First-principles data

1. TiSO4 in P-42m: r2SCAN+U+rVV10 computed least direct gap 0.51 eV
2. monoclinic MnFeF$_5$ in P2$_1$/c: HSE06 computed least direct gap 3.25 eV, density 3.67 g/cm³, energy above competing phases 21 meV/atom
3. triclinic BaIrO$_4$ in P-1: HSE06 computed least direct gap 1.80 eV
4. orthorhombic SiO in Cmcm: HSE06 computed least direct gap 1.02 eV
5. triclinic TaNb$_2$O$_8$ in P-1: HSE06 computed least direct gap 4.19 eV
6. monoclinic BeMnSiO$_4$(OH) in P2$_1$/c: HSE06 computed least direct gap 3.84 eV
7. ZnAl4As4Se in R3m: HSE06 computed least direct gap 2.53 eV
8. monoclinic Na$_5$ReO$_6$ in C2/m: r2SCANh computed least direct gap 3.57 eV, computed band gap with spin-orbit coupling 3.48 eV, density 4.68 g/cm³, energy above competing phases -114 meV/atom
9. monoclinic YB$_3$O$_6$ in C2: HSE06 computed least direct gap 7.06 eV
10. orthorhombic CaY$_2$HfSe$_6$ in Fdd2: r2SCAN computed least direct gap 1.59 eV
11. Lu2MoO5 in C2/m: r2SCAN computed least direct gap 0.14 eV
12. cubic AlN in Pm-3n: HSE06 computed least direct gap 3.95 eV; vs measured: AlN (F-43m): smallest direct gap = 5.93 eV (film, spectroscopic ellipsometry)
13. monoclinic CaMnZnP$_2$ in P2$_1$/m: HSE06 computed least direct gap 1.42 eV
14. orthorhombic Au$_2$(O$_2$)F$_6$ in C222$_1$: r2SCAN+rVV10 computed least direct gap 0.72 eV
15. cubic Cs$_2$BaFe$_{12}$O$_{20}$ in Fm-3: r2SCAN+U computed least direct gap 2.79 eV
16. monoclinic NiFe$_2$SiO$_6$ in C2/m: HSE06 computed least direct gap 3.10 eV, density 4.82 g/cm³
17. hexagonal CsPaSe$_3$ in P6$_3$/mmc: HSEsol computed least direct gap 1.43 eV, density 5.59 g/cm³, energy above competing phases 30 meV/atom
18. Ba2GaSe3 in P-1: r2SCAN computed least direct gap 2.40 eV
19. SbSI in Pnma: HSE06 computed least direct gap 2.47 eV; vs measured: smallest direct gap = 1.88 eV (paraelectric, along c, 298 K, E parallel to c, absorption edge)
20. trigonal Ge$_5$OSe$_4$ in P-3: r2SCAN computed least direct gap 0.55 eV
21. tetragonal GeS$_2$ in I4$_1$/a: HSE06 computed least direct gap 3.99 eV, density 1.19 g/cm³, energy above competing phases 7 meV/atom; vs measured: GeS2 (phase not stated): density = 3.01 g/cm³
22. monoclinic InGaSnO$_5$ in P2/m: HSE06 computed least direct gap 3.26 eV
23. triclinic CuNbO$_3$(CO$_2$) in P1: r2SCAN+rVV10 computed least direct gap 0.67 eV
24. orthorhombic Cs$_3$MgInSn$_3$ in P2$_1$2$_1$2$_1$: HSEsol computed least direct gap 1.33 eV, computed band gap with spin-orbit coupling 1.29 eV, density 4.16 g/cm³, energy above competing phases 48 meV/atom